r2SCAN+D3(BJ) predicts that triclinic C$_{22}$H$_{25}$Br$_{2}$NO$_{2}$S$_{2}$Pb [P$\bar{1}$] has a ΔE$_{f}$ of -0.09 eV/atom. PET-OMAD-S (machine-learned potential) predicts that rhombohedral tungsten zirconium carbide W$_{2}$Zr$_{3}$C$_{5}$ [R$\bar{3}$m] has an atomic volume of 11.6 Å³ per atom. r²SCAN gives stannite-type Cu$_{2}$CdGeTe$_{4}$ (+1% [001] uniaxial strain) (remark: doubtful: the gap is so narrow that the bands may be crossed or inverted) a calculated minimum direct band gap of 0.132 eV. HSE06+D3 predicts that monoclinic C$_{6}$H$_{4}$Br$_{2}$O$_{2}$S [Pc] has a mean distance d$_{avg}$ of the 2 nearest atoms from the S site of 1.712 Å. HSE06 gives trigonal vanadium chromium carbide VCrC [P$\bar{3}$1m] (at the lattice parameters of VCrN) a calculated energy band gap of 0.00 eV. PBEsol predicts that trigonal intermetallic Ta$_{5}$Mo [P$\bar{3}$m1] has an atomic volume of 17.2 Å³ per atom. PBEsol gives cubic magnesium copper arsenide Mg$_{3}$Cu$_{3}$As$_{4}$ [P$\bar{4}$3m] a mean density of states in a window of roughly ±0.2 eV centred on E$_{F}$ of 0.431 states/eV per atom. r2SCAN+D3(BJ)-ATM gives CO$_{2}$-III a ΔE$_{f}$ of -1.40 eV/atom. HSE06 predicts that pyrochlore In$_{2}$Si$_{2}$O$_{7}$ (biaxially strained by +1% in the (001) plane) has a D$_{calc}$ of 6.245 g/cc, a mean nearest-neighbour distance of 1.868 Å, a minimum distance from Si to its nearest neighbors of 1.797 Å, a maximum first-shell bond length around silicon of 1.814 Å and a strain component in the direction normal to (001) of -0.689 %. Experiment gives unstrained In2Si2O7 (C2/m) a density of 5112 kg/m³. PBEsol+SOC gives tetragonal uranium bismuth telluride UBiTe [P4/nmm] (biaxially strained by +3% in the (001) plane, cell otherwise fixed) a mean density of states in a window of roughly ±0.2 eV centred on E$_{F}$ of 1.877 states/eV per atom, a highest spin magnetic moment among all atomic sites of 2.130 μB and a maximum magnitude of the site-projected orbital moment of 3.483 μB. HSE06 predicts that cubic intermetallic Mg$_{2}$NiAg [Fm$\bar{3}$m] has an elastic stiffness c44 of 51.94 GPa, a polycrystalline Poisson's ratio ν (Hill average) of 0.328, a v$_{L}$ (polycrystal) of 4.586 km s⁻¹, a polycrystalline shear wave velocity of 2.320 km s⁻¹ and an elastic-constant Debye temperature T$_{D}$ of 306.6 K. rev-vdW-DF2 predicts that tetragonal Au$_{2}$Bi$_{2}$ZrO$_{4}$Se$_{2}$ [I4/mmm] (remark: doubtful: two programs disagree under rev-vdW-DF2) has an effective mass of electrons of 0.16 m0. PBEsol+D3(BJ) predicts that C16H11IO [P1] (remark: doubtful: it includes the strain energy of another functional's geometry) has a ΔE$_{f}$ of -0.02 eV/atom. PET-OMat-S (machine-learned potential) gives Hf2IrAl5 [C2/m] a Voigt–Reuss–Hill shear modulus of 46.31 GPa, a VRH Young's modulus of 123.1 GPa, a polycrystalline Poisson's ratio ν (Hill average) of 0.329, a v$_{L}$ (polycrystal) of 4.693 km s⁻¹, a polycrystalline shear wave velocity of 2.371 km s⁻¹ and an elastic-constant Debye temperature T$_{D}$ of 306.4 K. PET-OMat-S (machine-learned potential) gives orthorhombic TaMoAsP [Imm2] (+1.5% [100] uniaxial strain) a ΔE vs. the undeformed cell of 1.921 meV atom⁻¹ and a tension-positive uniaxial stress of 2.469 GPa. HSE06 predicts that orthorhombic barium erbium copper oxide BaEr$_{2}$CuO$_{5}$ [Immm] has a total magnetic moment per atom of 0.78 Bohr magnetons per atom. r2SCAN-L gives Mo2Co5Rh [Amm2] a mean density of states in a window of roughly ±0.2 eV centred on E$_{F}$ of 0.666 states/eV per atom, a spin polarization near E$_{F}$ of -3.22 % and a highest spin magnetic moment among all atomic sites of 0.689 μB. r2SCAN-L gives rutile TaO$_{2}$ [P4$_{2}$/mnm] a mean density of states in a window of roughly ±0.2 eV centred on E$_{F}$ of 0.373 states/eV per atom. MACE-MPA-0 (machine-learned potential) gives monoclinic Li$_{3}$AsSSe$_{3}$ [Cm] an atomic volume of 23.9 Å³ per atom. rVV10 predicts that monoclinic C$_{2}$H$_{6}$Cd [P2$_{1}$/c] (at the lattice parameters of C$_{2}$H$_{6}$Zn) (remark: doubtful) has an effective mass of electrons of 0.92 m0. WC gives orthorhombic scandium niobium oxide ScNbO$_{4}$ [Cmmm] a calculated energy band gap of 2.15 eV. Experimentally, ScNbO4 (monoclinic wolframite-type, P2/c) has a band gap of 4.8 eV (powder, UV-vis diffuse reflectance). HSE06 predicts that Cr4AgHgSe8 [F-43m] (spins up-up-down-down) has a calculated energy band gap of 0.00 eV. PBEsol predicts that tetragonal Hf$_{2}$FeIr$_{2}$NiAl$_{2}$ [P$\bar{4}$m2] has an atomic volume of 14.5 Å³ per atom. SCAN0 gives tetragonal potassium gallium sulfide KGaS$_{2}$ [I$\bar{4}$2d] a calculated energy band gap of 4.71 eV. rVV10 gives C16H30Si2 [P-1] (at 0.5 GPa) (remark: without LO-TO splitting) a highest Γ-point phonon frequency of 3051 cm⁻¹. PET-OMat-S (machine-learned potential) gives Zr4WC4 [I4/m] an elastic stiffness c44 of 116.8 GPa, a polycrystalline Poisson's ratio ν (Hill average) of 0.217, a v$_{L}$ (polycrystal) of 6.776 km s⁻¹, a polycrystalline shear wave velocity of 4.076 km s⁻¹ and an elastic-constant Debye temperature T$_{D}$ of 561.7 K. vdW-DF2 gives cubic CSe$_{2}$ [Pa$\bar{3}$] (at p = 3 GPa) (remark: doubtful: it includes the strain energy of another functional's geometry) an enthalpy with the P42/mnm phase taken as zero of -6.51 meV atom⁻¹. r2SCAN+rVV10 gives trigonal Cd$_{2}$Mg$_{6}$S$_{5}$Te$_{3}$ [P3m1] (biaxially strained by -1% in the (0001) plane) a hole eff. mass (directional harmonic avg.) of 0.372 m0. BEEF-vdW predicts that orthorhombic MgCd$_{3}$S$_{3}$Se [Pmmm] (biaxially strained by -0.75% in the (100) plane) has an atomic volume of 21.1 Å³ per atom. PET-OMat-S (machine-learned potential) gives orthorhombic intermetallic BaSr$_{2}$Ag$_{4}$ [Immm] a Voigt–Reuss–Hill shear modulus of 14.37 GPa, a VRH Young's modulus of 36.96 GPa, a polycrystalline Poisson's ratio ν (Hill average) of 0.286, a v$_{L}$ (polycrystal) of 2.933 km s⁻¹, a polycrystalline shear wave velocity of 1.606 km s⁻¹ and an elastic-constant Debye temperature T$_{D}$ of 168.5 K. r²SCAN gives tetragonal intermetallic TaRhAu [I4mm] (biaxially strained by -3.6% in the (001) plane, cell otherwise fixed) a mean nearest-neighbour distance of 2.661 Å, a minimum distance from Ta to its nearest neighbors of 2.611 Å and a maximum first-shell bond length around tantalum of 3.245 Å. r²SCAN predicts that monoclinic intermetallic Ag$_{3}$Ga$_{2}$ [C2/m] has a D$_{calc}$ of 8.517 g/cc, a mean nearest-neighbour distance of 2.600 Å, a lattice parameter a of 7.353 Å, a b-axis lattice constant of 5.696 Å, a lattice parameter c of 4.708 Å and a conventional-cell β of 113.7 deg.